crystal, space group, case, theory, remark, result, experiment
Ag4CdGe2S7, Cc, "Se substituting for Ge (site 2 of 2), 1 in 4", r²SCAN+SOC, -, calculated largest eigenvalue gap in the neighborhood of the Fermi level 1.065 eV; calculated energy separation between the highest filled and lowest empty states 1.065 eV, -
ordered Ga0.4Al0.6N, "R3m, #160", -, HSE06, -, calculated largest eigenvalue gap in the neighborhood of the Fermi level 4.196 eV; calculated energy separation between the highest filled and lowest empty states 4.196 eV, "Ga0.4Al0.6N (alloy, wurtzite, P63mc): band gap = 4.72 eV (film, 295 K, optical transmission)"
BaCaZnTe3, "Cmcm, #63", "neutral Ba_Ca defect, supercell size: 36 atoms", HSEsol, -, calculated largest eigenvalue gap in the neighborhood of the Fermi level 1.994 eV; calculated energy separation between the highest filled and lowest empty states 1.994 eV, -
Pt2SSe3, -, sheet, r²SCAN+SOC, -, calculated largest eigenvalue gap in the neighborhood of the Fermi level 1.542 eV; calculated energy separation between the highest filled and lowest empty states 1.542 eV, -
Fr4OCl2, "I4/mmm, #139", "P_O defect, site fraction 1/5", HSE06, doubtful, calculated largest eigenvalue gap in the neighborhood of the Fermi level 0.484 eV; calculated energy separation between the highest filled and lowest empty states 0.484 eV; cell spin magnetic moment 1 μ_B, -
InGa5P3As3, "P3m1, #156", "neutral Li_i defect, supercell size: 36 atoms", HSE06, -, calculated largest eigenvalue gap in the neighborhood of the Fermi level 1.148 eV; calculated energy separation between the highest filled and lowest empty states 0.000 eV, -
Bi6TeO12, "R-3, #148", "S_O defect (next to 1 Te), site fraction 1/24", WC, -, calculated largest eigenvalue gap in the neighborhood of the Fermi level 2.038 eV; calculated energy separation between the highest filled and lowest empty states 2.038 eV, -
Ge2N2O, "Cmc21, #36", -, HSE06, -, calculated largest eigenvalue gap in the neighborhood of the Fermi level 4.449 eV; calculated energy separation between the highest filled and lowest empty states 4.449 eV, -
ordered In0.75Al0.25N, "Pc, #7", "neutral Va_N defect (site 3 of 4), supercell size: 32 atoms", HSE06, -, calculated largest eigenvalue gap in the neighborhood of the Fermi level 2.208 eV; calculated energy separation between the highest filled and lowest empty states 0.000 eV, -
Rb2MnBr4, "I4/mmm, #139", "S_Br defect (next to 1 Mn), site fraction 1/16", SOGGA11, -, calculated largest eigenvalue gap in the neighborhood of the Fermi level 1.106 eV; calculated energy separation between the highest filled and lowest empty states 0.575 eV, -
SrTiP2O8, "C2/c, #15", "Ge_P defect, site fraction 1/8", PBEsol, -, calculated largest eigenvalue gap in the neighborhood of the Fermi level 2.727 eV; calculated energy separation between the highest filled and lowest empty states 0.019 eV, "undoped SrTiP2O8 (phase not stated): optical gap = 3.6 eV (UV absorption edge, UV-Vis absorption)"
CdHg2S3, "I-4m2, #119", "neutral Va_S defect (next to 2 Cd and 2 Hg), supercell size: 30 atoms", HSE06, -, calculated largest eigenvalue gap in the neighborhood of the Fermi level 1.605 eV; calculated energy separation between the highest filled and lowest empty states 1.605 eV, -
Rb2MnCl4 (dirubidium manganese tetrachloride), "I4/mmm, #139", -, HSE06, -, calculated largest eigenvalue gap in the neighborhood of the Fermi level 5.258 eV; calculated energy separation between the highest filled and lowest empty states 5.258 eV; highest spin magnetic moment among all atomic sites 4.591 μ_B, "ordered moment = 4.4 μB (tetragonal, for Mn, 4.2 K)"
Cs2GeSe4, "C2/m, #12", -, B3LYP, -, calculated largest eigenvalue gap in the neighborhood of the Fermi level 2.989 eV; calculated energy separation between the highest filled and lowest empty states 2.989 eV, -
Cs2CdS2, "Ibam, #72", "Br_S defect, site fraction 1/12", PBEsol, -, calculated largest eigenvalue gap in the neighborhood of the Fermi level 1.522 eV; calculated energy separation between the highest filled and lowest empty states 0.101 eV, -
pyrite-type cobalt phosphosulphide, -, -, MN15-L, -, calculated largest eigenvalue gap in the neighborhood of the Fermi level 1.515 eV; calculated energy separation between the highest filled and lowest empty states 1.515 eV, "CoPS (pyrite-type derivative, tetragonal): band gap = 0.4 eV (298 K)"
AsNbO4, "Pc, #7", "Cl_O defect (site 3 of 4), site fraction 1/16", HSE06, -, calculated largest eigenvalue gap in the neighborhood of the Fermi level 1.710 eV; calculated energy separation between the highest filled and lowest empty states 1.710 eV; cell spin magnetic moment 1 μ_B; highest spin magnetic moment among all atomic sites 0.486 μ_B, -
PbSn2ZnS4, P1, -, HSE06, -, calculated largest eigenvalue gap in the neighborhood of the Fermi level 1.605 eV; calculated energy separation between the highest filled and lowest empty states 1.605 eV, -
Sb6S2Se3Te4, P1, "neutral Se vacancy (site 2 of 3), 30-atom cell", M06-2X, -, calculated largest eigenvalue gap in the neighborhood of the Fermi level 2.137 eV; calculated energy separation between the highest filled and lowest empty states 2.137 eV, -
Sc13Cu11B2O26, "P1, #1", near configuration, r²SCAN+rVV10, -, calculated largest eigenvalue gap in the neighborhood of the Fermi level 0.956 eV; calculated energy separation between the highest filled and lowest empty states 0.833 eV, -
Cs2SCl4Br2, I4/mmm, -, r²SCAN+rVV10, -, calculated largest eigenvalue gap in the neighborhood of the Fermi level 1.895 eV; calculated energy separation between the highest filled and lowest empty states 1.895 eV, -
MgHgZnS3, P3m1, "neutral Zn vacancy (site 2 of 2), 48-atom cell", HISS, -, calculated largest eigenvalue gap in the neighborhood of the Fermi level 2.047 eV; calculated energy separation between the highest filled and lowest empty states 0.000 eV; cell spin magnetic moment 2 μ_B; highest spin magnetic moment among all atomic sites 0.374 μ_B, -
β-zinc molybdenum oxide, -, "Se_O defect (3-fold site), site fraction 1/32", r²SCAN, -, calculated largest eigenvalue gap in the neighborhood of the Fermi level 1.324 eV; calculated energy separation between the highest filled and lowest empty states 1.324 eV, "undoped ZnMoO4 (P2/c): band gap = 3.17 eV (powder, diffuse reflectance)"
Zn2Si3O8, "C2/m, #12", "S_O defect (site 1 of 4), site fraction 1/24", LDA, -, calculated largest eigenvalue gap in the neighborhood of the Fermi level 3.023 eV; calculated energy separation between the highest filled and lowest empty states 3.023 eV, -
Cd7STe6, "R3m, #160", -, PBEsol, -, calculated largest eigenvalue gap in the neighborhood of the Fermi level 0.334 eV; calculated energy separation between the highest filled and lowest empty states 0.334 eV, -
Sn2InSbSe5, "P21, #4", -, r²SCAN, -, calculated largest eigenvalue gap in the neighborhood of the Fermi level 0.978 eV; calculated energy separation between the highest filled and lowest empty states 0.978 eV, -
Rb2CuBr3, "Pnma, #62", "Cl_Br defect (site 1 of 3), site fraction 1/24", GAM, -, calculated largest eigenvalue gap in the neighborhood of the Fermi level 2.050 eV; calculated energy separation between the highest filled and lowest empty states 2.050 eV, -
YSeF, P21/m, "P substituting for Se (site 4 of 4), 1 in 16", LDA, -, calculated largest eigenvalue gap in the neighborhood of the Fermi level 1.770 eV; calculated energy separation between the highest filled and lowest empty states 0.000 eV, -
B2NP, "P-4m2, #115", "Si_N defect, site fraction 1/16", PBEsol, -, calculated largest eigenvalue gap in the neighborhood of the Fermi level 0.965 eV; calculated energy separation between the highest filled and lowest empty states 0.000 eV, -
chalcopyrite copper indium disulfide, -, "Ga_In defect, 25% Ga substitution", HISS, -, calculated largest eigenvalue gap in the neighborhood of the Fermi level 2.134 eV; calculated energy separation between the highest filled and lowest empty states 2.134 eV, "undoped CuInS2 (chalcopyrite, I-42d): band gap = 1.53 eV (300 K)"
Rb2LiLuCl6, "Fm-3m, #225", -, RS-DDH, -, calculated largest eigenvalue gap in the neighborhood of the Fermi level 8.384 eV; calculated energy separation between the highest filled and lowest empty states 8.384 eV, -
ordered SnS0.5Se1.5, "P1, #1", "Te_Se defect (site 5 of 6), site fraction 1/12", optPBE-vdW, -, calculated largest eigenvalue gap in the neighborhood of the Fermi level 0.442 eV; calculated energy separation between the highest filled and lowest empty states 0.442 eV, -